Simulation summary

Task: estimate the PBE result for Si2(CN2)N2 [Aea2, no. 41].
Answer: mean atomic volume 14 Å³/atom

Q: What does PBE give for RbNa2AuO2 [Pnnm, no. 58]?
A: The shear modulus μ is 17 GPa and the Young's modulus (Y) is 43 GPa.

Task: estimate the r2SCAN with spin-orbit coupling result for Cs2HfO3 [Cmcm, no. 63].
Answer: spin splitting at the top of the valence band with the r2SCAN meta-GGA 0.000 meV, Rashba spin-orbit coupling strength at the top of the valence band in r2SCAN 0.00 eV Å, r²SCAN spin-splitting energy ΔE at the CBM 0.000 meV, r2SCAN Rashba coefficient αR at the CBM 0.00 eV Å and valley splitting at the valence band maximum (r2SCAN) 0.000 meV

Q: What does r2SCAN+D4 give for AsSeI [P2_1/c, no. 14]?
A: The mass per unit volume is 5.03 g/cm3 and the energy above the lowest-energy combination of other phases is -17 meV/atom.

Q: What does PET-MAD, Reuss's bound at 300 K (on a structure that the potential relaxed and DFT didn't) give for La3Cu3Sb4 [I-43d, no. 220]?
A: The bulk modulus in the Reuss approximation at 300 K computed with a machine-learned force field is 62 GPa.

Task: estimate the r2SCAN result for strontium yttrium niobate [I4mm, no. 107].
Answer: formation energy from the elements -3.3 eV per atom

Task: estimate the HSEsol result for Sr2CdP2 [Cmc2_1, no. 36].
Answer: computed energy band gap 1.6 eV

As measured, NaMnO2 (C2/m) has an ordered moment of 2.92 μB (for Mn).
Q: What does PBE give for O'3-sodium manganese dioxide?
A: The maximum local moment m_max is 3.07 μB, the saturation magnetic polarisation Js is 0.00 T, the unsigned degree of spin polarisation at EF is 0.0 % and the lowest energy among non-FM spin configurations, referenced to FM is -143 meV per magnetic atom.

Task: estimate the PBE result for Cs2NaGaSb2 [Ibam].
Answer: computed minimum direct band gap 0.78 eV

Q: What does HSE06 give for TlCl2 [I4_1/a, no. 88]?
A: The computed energy band gap is 3.0 eV.

Task: estimate the r2SCAN result for Hf4Os2Ir5Si6 [I4/mmm, no. 139].
Answer: mass per unit volume 14.25 g/cm3, energy above the lowest-energy combination of other phases 3 meV/atom, cohesive energy 7.15 eV per atom and total density of states (TDOS) at EF 0.53 per eV per atom

Task: estimate the r2SCAN+rVV10 result for RbY2CuS6 [C2/m, no. 12].
Answer: mean atomic volume 23 Å³/atom

Q: What does r2SCAN+rVV10 give for half-Heusler TaRuSb?
A: The B0 is 197 GPa.

Task: estimate the PBE result for NdBO3 [Pnma] (remark: 4f moments left out).
Answer: net magnetization 0.0 μB/atom

Q: What does DD-RSH-CAM give for lithium fluorosulfonate [C2/m, no. 12]?
A: The computed energy band gap is 11.8 eV.

Q: What does r2SCAN+rVV10 give for Na2HgSnSe4 [I-42m, no. 121]?
A: The mass per unit volume is 4.68 g/cm3, the energy above the lowest-energy combination of other phases is 70 meV/atom and the cohesive energy is 2.86 eV per atom.

When MnO(OH) (P21/c) is measured, the formation enthalpy is -577 kJ/mol (monoclinic, 298 K).
Task: estimate the PBEsol result for gamma-manganese oxyhydroxide [P2_1/c, no. 14].
Answer: formation energy from the elements -1.5 eV per atom

Task: estimate the r2SCAN+rVV10 result for PtIn2Se4 [C2/m].
Answer: computed energy band gap 1.0 eV

Q: What does the learned potential PET-OMATPES, at its own relaxed structure and not DFT's give for KGdPt6As [F-43m, no. 216]?
A: The volume of the structure optimised with an ML potential alone is 18.66 Å³/atom, the E_form (relaxed and evaluated with an ML potential) is -0.470 eV per atom and the energy relative to competing phases after MLIP-only relaxation is 253 meV/atom.

Task: estimate the PBE result for YZn2 [Imma, no. 74].
Answer: net magnetization 0.0 μB/atom

Task: estimate the PET-OMat corrected by r2SCAN, by classical dynamics result for SmTaO4 [P2/c] (temperature: 1200).
Answer: average linear CTE (300–1200 K, MD with a DFT-corrected MLIP) 9.8 ×10⁻⁶ K⁻¹

Q: What does r2SCAN+rVV10 give for Ba4PbTe4S [R3m, no. 160]?
A: The mean atomic volume is 39 Å³/atom.

Task: estimate the r2SCAN result for Li4Sc2MgB2 [P-6m2, no. 187].
Answer: maximum local moment m_max 0.11 μB, saturation magnetic polarisation Js 0.04 T, unsigned degree of spin polarisation at EF 7 % and lowest energy among non-FM spin configurations, referenced to FM 4 meV per magnetic atom

Task: estimate the r2SCAN result for SrHgCdF6 [P-6].
Answer: formation energy from the elements -2.8 eV per atom

Q: What does r2SCAN+rVV10 give for PbMg(CO3)2 [R-3, no. 148]?
A: The formation energy from the elements is -1.9 eV per atom.

Task: estimate the r2SCAN result for BeGa3SbTe4 [P1, no. 1].
Answer: mass per unit volume 5.38 g/cm3, energy above the lowest-energy combination of other phases 19 meV/atom and cohesive energy 3.04 eV per atom

Task: estimate the r2SCAN+U result for MnFeO3(OH) [P2_1, no. 4].
Answer: maximum local moment m_max 3.90 μB, saturation magnetic polarisation Js 0.00 T and lowest energy among non-FM spin configurations, referenced to FM -50 meV per magnetic atom

Task: estimate the r2SCAN result for Ce2Mg3Al7C8 [P3m1, no. 156].
Answer: formation energy from the elements -0.2 eV per atom

Q: What does r2SCAN+rVV10 give for AgCrTe2 [R3m]?
A: The net magnetization is 0.0 μB/atom.

As measured, LaAlO3 (R-3c) has a volume of 10.85 Å³/atom (diffraction).
Task: estimate the PBE result for rhombohedral LaAlO3 [R-3c].
Answer: mean atomic volume 11 Å³/atom

Q: What does HSE06 give for Bi3Se4Br [P2_1/m, no. 11]?
A: The computed minimum direct band gap is 1.55 eV.

Task: estimate the PBEsol result for LiTi2O4 spinel.
Answer: mass per unit volume 3.80 g/cm3 and total density of states (TDOS) at EF 0.42 per eV per atom